PET-MAD-S 1.6 (machine-learned potential) gives MgZr3 (I4/mmm) (+0.75% biaxial strain in the (001) plane) a cell volume per atom of 22.8 A^3/atom.
N12 predicts that Sc2Pd3In2 (#166) has a cell volume per atom of 18.8 A^3/atom.
rVV10 gives Li2CdZnP2 (#160) a cell volume per atom of 17.8 A^3/atom.
r2SCAN meta-GGA predicts that MgZrIrIn (#216) (-1.5% uniaxial deformation along [110]) has a cell volume per atom of 17.9 A^3/atom.
r2SCAN+D3(BJ) gives ZrTa3Si4Te4 (#107) (+2.4% (001) biaxial strain) a cell volume per atom of 21.8 A^3/atom.
PET-OMAD-S (machine-learned potential) gives Mg2AlGeP (P21/m) a cell volume per atom of 19.7 A^3/atom.
When InN (P63mc) is measured, the volume is 15.39 Å³/atom (diffraction). r2SCANh predicts that zinc-blende InN has a cell volume per atom of 15.5 A^3/atom.
r2SCAN+SOC predicts that AgScSe2 (#166) has a cell volume per atom of 26.4 A^3/atom.
Experimentally, Rb2TiCl6 (Fm-3m) has a volume of 27.13 Å³/atom (diffraction). r2SCAN meta-GGA gives vacancy-ordered double perovskite Rb2TiCl6 a cell volume per atom of 27.8 A^3/atom.
Measurements on Ba2H3Br (P-3m1) find a volume of 21.56 Å³/atom (diffraction). AM05 predicts that Ba2H3Br (#164) has a cell volume per atom of 21.3 A^3/atom.
Experiment gives unstrained Al4C3 (R-3m) a volume of 11.42 Å³/atom (diffraction). DFT (PBEsol) predicts that rhombohedral Al4C3 (-2.4% uniaxial deformation along [11-20]) has a cell volume per atom of 11.3 A^3/atom.
In experiments on unstrained BaSiF6 (R-3m), the volume is 13.08 Å³/atom (diffraction). DFT (PBEsol) gives BaSiF6 (R-3m) (+3% uniaxial strain along [0001]) a cell volume per atom of 13.2 A^3/atom.
r2SCAN-L gives InAlN2 (R-3m) (at 5 GPa) a cell volume per atom of 10.2 A^3/atom.
r2SCAN meta-GGA gives Hf2TiSb (#123) a cell volume per atom of 20.7 A^3/atom.
r2SCAN meta-GGA predicts that Pt2Zn4AlSi (P-6m2) has a cell volume per atom of 15.2 A^3/atom.
DFT-LDA predicts that MgCuP (#129) has a cell volume per atom of 14.4 A^3/atom.